formula  space group  theory  result  lab value
zabuyelite (Li2CO3)  C2/c  r2SCAN meta-GGA  single-crystal elastic constant C44 24.7 GPa; single-crystal elastic constant C55 20.2 GPa; single-crystal elastic constant C66 54.4 GPa; single-crystal elastic constant C15 24.3 GPa; single-crystal elastic constant C25 12.5 GPa; single-crystal elastic constant C35 -3.7 GPa  -
Ti4FeRu intermetallic  Amm2, No. 38  r2SCAN meta-GGA  product of resistivity and electron mean free path along the least favourable axis 35.7 ×10⁻¹⁶ Ω m²  -
C5H6Br2N2  Cmce, No. 64  r2SCAN+rVV10  CBM effective mass 7.60 m_e  -
Rb4K2BiSb  P-6m2  r2SCAN+rVV10 shifted to the HSE06 gap  RI (long-wavelength limit) 2.65; optical permittivity ε_opt 7.02; n at 589 nm 2.70; birefringence Δn at long wavelengths 0.154; refractive-index anisotropy at 589 nm 0.180; optical absorption edge at 1 μm⁻¹ (direct transitions only) 0.80 eV  -
spinel CdSe4Y2  -  r2SCAN+rVV10 shifted to the HSE06 gap  α_direct at λ = 589 nm 1.1 per μm; ideal solar cell efficiency η (thickness L = 0.5 μm, direct absorption) 21.2 %  -
La2CoNiSn4  Amm2  r2SCAN meta-GGA  unsigned on-site spin magnetic moment (Co, w/ SOC) 1.39 μB  -
CaPuV2O8 (calcium plutonium vanadium oxide)  I-4m2, No. 119  r2SCAN meta-GGA  hole effective mass m_h* in the (001) plane 11 m_e; hole mass parallel to the c-axis 17 m_e  -
RbSrAlF6 (rubidium strontium aluminum fluoride)  Imma, No. 74  r2SCAN shifted to the HSE06 gap  RI (long-wavelength limit) 1.40; optical permittivity ε_opt 1.97; n at 589 nm 1.41; birefringence Δn at long wavelengths 0.004; refractive-index anisotropy at 589 nm 0.004; Abbe number V_d 120  -
SrSeF6  R-3m  r2SCAN + SOC  spin splitting of the valence band 0.00 meV; k-linear spin-splitting coefficient of the valence band 0.00 eV Å; conduction-electron spin splitting 0.00 meV; conduction-band spin-splitting constant α 0.00 eV Å  -
Rb2Sr2NpS6  C2/m  r2SCAN+rVV10 shifted to the HSE06 gap  calculated offset of the absorption onset above the band gap 0.15 eV; optical absorption edge at 10 μm⁻¹ (direct transitions only) 2.07 eV; α_direct at λ = 589 nm 13 per μm; ideal solar cell efficiency η (thickness L = 0.5 μm, direct absorption) 23.5 %  -
Cs3MnCl5 (cesium manganese chloride)  I4/mcm, No. 140  r2SCAN+U+rVV10  hole effective mass m_h* in the (001) plane 4.9 m_e; hole mass parallel to the c-axis 13 m_e  -
Sillén-type BaBiBrO2  -  r2SCAN meta-GGA  n(O 2p) per atom summed over filled states 5.1; DOS-weighted average of E − E_VBM over occupied O 2p states -1.91 eV; n(Br 4p) per atom summed over filled states 5.7; DOS-weighted average of E − E_VBM over occupied Br 4p states -1.81 eV  -
Ca3AuZn8 intermetallic  R3m, No. 160  r2SCAN meta-GGA  electronic DOS at the Fermi energy 0.37 per eV per atom  -
C13H11Cl2NO4  P-1, No. 2  r2SCAN+rVV10  principal EFG component V_zz at the N site 2.36 ×10²¹ V/m²; electric field gradient asymmetry η at the nitrogen nucleus 0.02; magnitude of e²qQ/h at the N site 1.17 MHz; highest zero-field quadrupole resonance frequency of the N nuclei 0.882 MHz  -
CuGaSeTe  Cc, No. 9  r2SCAN meta-GGA  r2SCAN band gap without spin-orbit coupling 0.69 eV  CuGaSeTe (I-42d): band gap 1.4 eV (film, optical transmittance and reflectance)
CF6NS3Sb  P-1, No. 2  r2SCAN+rVV10  m_e* (21° from a*) 6.8 m_e; conduction-band effective mass at 17° from [10−1] 23 m_e  -